When EuPtIn in Pnma is calculated with r2SCAN meta-GGA, the bulk elastic modulus is 81 GPa. When K₂CuTaSe₄ in Fddd, #70 is calculated with r²SCAN+rVV10, the bulk elastic modulus is 23 GPa. We ran r2SCAN meta-GGA on AgBiOTe in P4/nmm, #129 and found that its bulk elastic modulus is 72 GPa. We ran r2SCAN meta-GGA on Ca₃La₃Au₄ in Amm2, #38 and found that its bulk elastic modulus is 52 GPa. When C8H15AlN4O8P2 in P-1 is calculated with r²SCAN+rVV10, the bulk elastic modulus is 23 GPa. When YBi₃Cr₄O₁₂ in Pm, #6 is calculated with r²SCAN+U, the bulk elastic modulus is 194 GPa. When Hf₂Mn₃Co in R3̄m, #166 is calculated with r2SCAN meta-GGA, the bulk elastic modulus is 120 GPa. We ran r2SCAN meta-GGA on Zr4ZnAlN2 in P-6m2 and found that its bulk elastic modulus is 145 GPa. We ran r²SCAN+rVV10 on NaBaP in P6̄2m, #189 and found that its bulk elastic modulus is 37 GPa. When Ca₂MnPt₇P₃ in I4̄m2, #119 is calculated with r2SCAN meta-GGA, the bulk elastic modulus is 163 GPa. When Ba6Pt2Zn in P-31m is calculated with r2SCAN meta-GGA, the bulk elastic modulus is 18 GPa. As measured, CuFeO2 (R-3m) has a bulk modulus of 148 GPa (powder, high-pressure X-ray diffraction). We ran r²SCAN+U on delafossite CuFeO2 in R-3m and found that its bulk elastic modulus is 161 GPa. When CaYPd4In2 in P-6m2 is calculated with r2SCAN meta-GGA, the bulk elastic modulus is 87 GPa. When Ti4C2S in Cmcm is calculated with r2SCAN meta-GGA, the bulk elastic modulus is 188 GPa. When ZnMnCr₂O₆ in R3, #146 is calculated with r²SCAN+U, the bulk elastic modulus is 219 GPa. We ran r2SCAN meta-GGA on YMgPt₄Ga₂ in R3̄m, #166 and found that its bulk elastic modulus is 139 GPa. When La₃InS₆ in Cmc2₁, #36 is calculated with r²SCAN+rVV10, the bulk elastic modulus is 62 GPa. We ran r2SCAN meta-GGA on Ho₂Au₂In in P4/mbm, #127 and found that its bulk elastic modulus is 93 GPa. We ran r²SCAN+rVV10 on Tl₂TcCl₆ in Fm3̄m, #225 and found that its bulk elastic modulus is 24 GPa. We ran r2SCAN meta-GGA on MgHgS₂ in R3m, #160 and found that its bulk elastic modulus is 59 GPa. We ran r2SCAN meta-GGA on SrSiTeO₆ in P312, #149 and found that its bulk elastic modulus is 122 GPa. When TaRu₃ in R3̄m, #166 is calculated with r2SCAN meta-GGA, the bulk elastic modulus is 297 GPa. We ran r2SCAN meta-GGA on Nb₈In in I4/mmm, #139 and found that its bulk elastic modulus is 164 GPa. We ran r²SCAN+rVV10 on Mg₃MnSe₄ in Pmn2₁, #31 and found that its bulk elastic modulus is 52 GPa.